DFT results

Within LDA, Al4P3As [Amm2] ((001) plane strained biaxially by -1.2%) is found to have a cell length a of 3.838 Å, a cell parameter along the b axis of 7.675 Å, a unit-cell parameter c of 11.12 Å, a crystallographic density Dx of 2.797 g/cm3, an average nearest-neighbour interatomic distance of 2.358 Å and a shortest As nearest-neighbour distance of 2.402 Å.
Within PBEsol, HfZrC2 [P4/mmm] is found to have a lowest zone-center optical phonon frequency (negative if imaginary) of 185.7 cm⁻¹.
BaAl4 [I4/mmm] was studied in PBEsol, where its atomic volume equals 22.9 Å^3/atom.
WSeS [P-6m2] was studied in PBE+D3(BJ), where its effective mass of electrons equals 0.57 m₀.
InGaAl2Sb4 [Pmm2] (pressurized to 2 GPa) was studied in r2SCAN+D4, where its effective mass of electrons equals 0.15 m₀.
Within WC, CdZn3O4 [Amm2] is found to have a formation energy per atom of -1.44 eV/atom.
Within PET-MAD-S 1.6 (machine-learned potential), In4GaP3As2 [R3m] ((0001) plane strained biaxially by -2.4%) is found to have an atomic volume of 24.8 Å^3/atom.
Zn7S4Se3 [R3m] ((0001) plane strained biaxially by -0.75%) was studied in PBE, where its atomic volume equals 21.5 Å^3/atom.
InGaAlAs3 [P3m1] (+0.75% uniaxial strain along [11-20]) was studied in PBE, where its lowest zone-center optical phonon frequency (negative if imaginary) equals 44.84 cm⁻¹.
ZrGe3O8 [P-4m2] was studied in PBE, where its crystallographic density Dx equals 5.124 g/cm3, its average nearest-neighbour interatomic distance equals 1.913 Å, its cell length a equals 3.804 Å, its unit-cell parameter c equals 9.790 Å and its average distance from the Ge site to its 6 nearest neighbors equals 1.928 Å.
Within PBEsol, Mg5Cd3S8 [Cmm2] is found to have an atomic volume of 23.3 Å^3/atom.
Within r2SCAN, Ni6GaSi [P4/mmm] (+1% [110] uniaxial strain) is found to have a DOS within ~0.2 eV of EF of 0.894 states/eV per atom.
CaMgO2 [P4/mmm] was studied in PBE, where its atomic volume equals 12.2 Å^3/atom.
AgCrZrS4 [P2/m] (on the lattice of AgCrZrSe4) was studied in PBEsol, where its max. atomic spin moment ms equals 2.914 Bohr magnetons.
Within PBEsol, a 2D slab of Hf2SSe3 is found to have an ionization energy of 5.60 eV.
HfZr2TiO8 [C222] (+3% equibiaxial strain in (001), other strain components zero) was studied in LAK, where its computed smallest valence-to-conduction band gap at the same k-point equals 3.375 eV.
Measurements on WS2 (R3m) find a volume of 17.74 Å³/atom (diffraction). Within LDA, WS2 [Pa-3] is found to have an atomic volume of 16.3 Å^3/atom.
Sn3Ge4Si3 [Cm] (+3% equibiaxial strain in (11-20), other strain components zero) was studied in r2SCAN, where its ΔE vs. the undeformed cell equals 20.46 meV per atom and its ⟨σ∥⟩ (tension positive) equals 4.208 GPa.
Within WC, MgLu2O4 [I4/mmm] (remark: doubtful: it includes the strain energy of another functional's geometry) is found to have a formation energy per atom of -3.07 eV/atom.
AgTaAs2 [R-3m] was studied in PBEsol, where its DOS within ~0.2 eV of EF equals 0.390 states/eV per atom and its Fermi-surface average of vF equals 4.146 10⁵ m/s.
Within HSE06@PBE, GeSi15 [P3m1] is found to have a computed Eg of 0.91 eV.
Within r2SCAN, MnSe [P6_3/mmc] (pressurized to 8 GPa) (remark: not the ground state; doubtful; without LO-TO splitting) is found to have an ω_max(Γ) of 261 cm⁻¹.
Within SevenNet-0 (machine-learned potential), Ge3As4 [P6_3] (remark: without LO-TO splitting) is found to have an ω_max(Γ) of 250 cm⁻¹.
MoZrN2 [P-6m2] (using the HfZrN2 cell parameters) was studied in PBEsol (remark: doubtful), where its Fermi-surface average of vF equals 3.167 10⁵ m/s.